## In2Si2O7 (C2/m), +1.2% uniaxial strain along [100]
DFT (PBEsol) results
lattice constant a: 6.713 Å
lattice constant b: 8.632 Å
lattice constant c: 4.712 Å
density: 4.961 g/cm³
mean distance to the nearest neighbour: 1.725 Å
shortest distance from Si to its first shell of neighbours: 1.624 Å
lab value: In2Si2O7 (C2/m): a = 6.626, b = 8.604, c = 4.707 Å (single crystal, 300 K, single-crystal X-ray diffraction, on the paper's own axes); unstrained In2Si2O7 (C2/m): density 5112 kg/m³